Calculated properties

- Rb6Li2Ag4Bi3Sb in No. 8: hybrid DFT (HSE06) average distance from Bi to its 2 nearest neighbors 2.784 Å, average distance from Sb to its 2 nearest neighbors 2.729 Å
- InPO4 in No. 141, neutral oxygen vacancy (V_O), 36-atom supercell, elemental reference states: DFT-PBEsol ΔE_f 4.36 eV
- Y3Pt2AgIn3 in No. 157, neutral indium self-interstitial (In_i), 27-atom simulation cell: DFT (r2SCAN) displacement d_max of the most displaced host atom 2.414 Å
- MgNb2Ir3 in P4/mmm, (110) surface, 4.1 Å film: DFT (r2SCAN) surface energy σ 2.14 J/m²
- ordered In0.6Al0.4P in No. 5, indium-site gallium (Ga_In) (site 1 of 2), 11.1% Ga substitution: DD-PBE0 calculated largest energy gap near the Fermi level 2.213 eV, calculated E_gap (HOMO-LUMO) 2.213 eV [measured: In0.6Al0.4P (alloy, P63mc): band gap = 2.23 eV (nanostructure, 300 K, photoluminescence)]
- Sr4Ag2Cu2BiAs3 in No. 44: PET-OMat-S (machine-learned potential) formation energy -0.68 eV/atom
- Sc5IrPt4 in P4/mmm, (101) surface, 12.8 Å film: hybrid DFT (HSE06) work function 3.57 eV
- LiO2Cl in No. 138: rev-vdW-DF2 calculated bandgap 2.43 eV
- Y3Pt2Au3 in No. 157, yttrium-site lutetium (Lu_Y), 1/9 substitution: PBEsol+SOC DOS within ~0.4 eV of E_F 0.557 states/eV per atom
- Pt4Cu2Al9 in No. 156, neutral platinum vacancy (V_Pt) (site 3 of 4), 45-atom simulation cell: DFT (r2SCAN) DOS within ~0.4 eV of E_F 0.203 states/eV per atom
- Y2ScZn in No. 99: HISS DOS within ~0.2 eV of E_F 0.718 states/eV per atom, Fermi-surface average of v_F 2.872 10⁵ m/s
- ordered Hf0.5Zr1.5Pd in No. 99: DFT (r2SCAN) C33 157.1 GPa, C44 66.34 GPa, polycrystalline Poisson's ratio ν (Hill average) 0.323, longitudinal sound velocity v_l (polycrystalline) 4.692 km/s, transverse sound velocity v_t of the polycrystalline aggregate 2.401 km/s, Debye temperature derived from elastic moduli 295.8 K